Computed values

* elpasolite K₂NaVF₆: r2SCAN+U (remark: the magnetic order is undecided) magnetization M 0.2 Bohr magnetons per atom
* Ca₄AsCl₅ in P3̄m1, trigonal: r2SCAN with independent particles and HSE06's gap, where absorption reaches 1 per μm optical absorption edge taken at α = 1 μm⁻¹ 3.10 eV
* 2H-MoSe2 in P63/mmc: the Wannier-Mott model (on r2SCAN's masses and permittivity) exciton radius in the hydrogenic Wannier-Mott model 14.0 Å, Wannier-Mott exciton binding energy 0.043 eV
* LaNi2Pt3 in P6/mmm: r²SCAN calculated bandgap energy 0.0 eV
* potassium strontium fluorocarbonate in P6̄m2, hexagonal: r2SCAN, for one domain at 0 K abs(d_33) 0.0 pC/N
* sodium indium sulfide (NaInS₂) in Pmc2₁, orthorhombic: r²SCAN magnetization M 0.0 Bohr magnetons per atom
* OsPo₂ in Pa3̄, cubic, temperature: 300: Boltzmann equation in PET-MAD, on a structure that the potential relaxed and DFT didn't off-diagonal share of the lattice thermal conductivity at 300 K in an MLIP-based BTE calculation 2 %, Γ_4ph/Γ_total of heat-carrying modes (300 K, BTE, ML potential) 10 %, Λ_50 at 300 K (phonon BTE, MLIP) 49.4 nm
* Cu₂TeS₃ in Cc, monoclinic: r2SCAN+rVV10 enthalpy of formation -0.1 eV atom⁻¹
* ferroelectric LiNbO3 in R3c: DD-r2SCANH with spin-orbit coupling DD-r²SCANH E_g(min. direct) − E_g(fundamental) 0.09 eV
* lead monoxide in C2/c, monoclinic: r2SCAN+rVV10 volume 19 Å³ per atom; vs lab value: PbO (P4/nmm): volume = 19.64 Å³/atom (diffraction)
* LiAuIn4 in I4/mcm: r²SCAN density 8.24 g/cm^3, ΔE vs. competing phases 25 meV per atom, cohesive energy per atom 2.70 eV atom⁻¹, total density of states (TDOS) at E_F 0.31 per eV per atom
* sodium cadmium zinc fluoride (Na₂CdZnF₆) in P2₁/c, monoclinic: r²SCAN volume 12 Å³ per atom
* basic mercury(II) sulfate in R3m, rhombohedral: r2SCAN+rVV10 enthalpy of formation -0.9 eV atom⁻¹; vs lab value: Hg3O2(SO4) (schuetteite, P3121): formation enthalpy = -932.4 kJ/mol (298.15 K)
* tin(II) selenide in Pnma, orthorhombic: vdW-DF-cx volume 26 Å³ per atom; vs lab value: SnSe (Fm-3m): volume = 27.27 Å³/atom (diffraction)
* cesium sodium lithium chloride (CsNaLi₃Cl₅) in Pm, monoclinic: HSE06 calculated direct gap E_g^dir 6.47 eV
* MgAl₂SiAs₄ in I4̄2m, tetragonal: r2SCAN+rVV10 density 3.67 g/cm^3, cohesive energy per atom 3.80 eV atom⁻¹